First-principles data

Q: What does HSE06 give for B$_{7}$NAs$_{6}$ (space group I$\bar{4}$m2) (fixed B$_{7}$NP$_{6}$ cell)?
A: The theoretical VBM–CBM gap is 0.56 eV.

Task: estimate the HSE06 result for Cd$_{2}$Zr$_{2}$Zn (space group I4/mmm).
Answer: theoretical VBM–CBM gap 0.00 eV

Experimentally, LiF (Fm-3m) has a band gap of 13.6 eV (direct, at zone centre).
Task: estimate the r²SCANh result for wurtzite lithium fluoride.
Answer: theoretical VBM–CBM gap 9.63 eV

Q: What does r²SCAN+SOC give for Nb$_{4}$V$_{2}$CuAu$_{3}$ (space group Amm2)?
A: The theoretical VBM–CBM gap is 0.00 eV.

Q: What does SCAN give for FrPtF$_{6}$ (space group R$\bar{3}$m) ((0001) biaxial strain, ε$_{∥}$ = +2%, ε$_{⊥}$ = 0)?
A: The theoretical VBM–CBM gap is 0.00 eV.

As measured, unstrained Cu2GeS3 (Cc) has a band gap of 1.65 eV (powder, 295 K, quantum-efficiency edge).
Q: What does SOGGA give for copper germanium sulfide (space group P31m) (fixed Cu$_{2}$GeSe$_{3}$ cell)?
A: The theoretical VBM–CBM gap is 0.00 eV.

Task: estimate the LDA result for NaAgSe (space group Cmme) (fixed NaAgS cell).
Answer: theoretical VBM–CBM gap 1.95 eV

Q: What does PBEsol give for CaPdCuGa2 (space group I-4m2)?
A: The theoretical VBM–CBM gap is 0.00 eV.

Q: What does B1WC give for InPbI2Br (space group Cm) (on the lattice of InSnI2Br)?
A: The theoretical VBM–CBM gap is 2.28 eV.

Experimentally, CuNiO2 (phase not stated) has a band gap of 2.4 eV (sol-gel film on p-Si).
Q: What does PBEsol give for CuNiO2 (space group C2/m) (-0.5% biaxial strain in the (001) plane)?
A: The theoretical VBM–CBM gap is 0.00 eV.

Q: What does r²SCAN give for Na$_{4}$AgF$_{4}$Br (space group Cm)?
A: The theoretical VBM–CBM gap is 2.90 eV.

Task: estimate the HISS result for TiRh$_{5}$ (space group Cmmm) (ε_[001] = -2%, uniaxial).
Answer: theoretical VBM–CBM gap 0.00 eV

Task: estimate the PBEsol result for SrNbF7 (space group P21/m).
Answer: theoretical VBM–CBM gap 4.83 eV

Task: estimate the HSE06 result for AgMnInTe$_{3}$ (space group P1) (biaxial ε$_{∥}$ = +3%, (100) plane).
Answer: theoretical VBM–CBM gap 1.17 eV

Q: What does HISS give for PtSiP$_{2}$ (space group P$\bar{4}$m2)?
A: The theoretical VBM–CBM gap is 0.00 eV.

Experimentally, BaNb2O6 (C2221) has a band gap of 3.84 eV (powder, diffuse reflectance).
Q: What does HSE06 give for BaNb2O6 (space group C2/m)?
A: The theoretical VBM–CBM gap is 5.08 eV.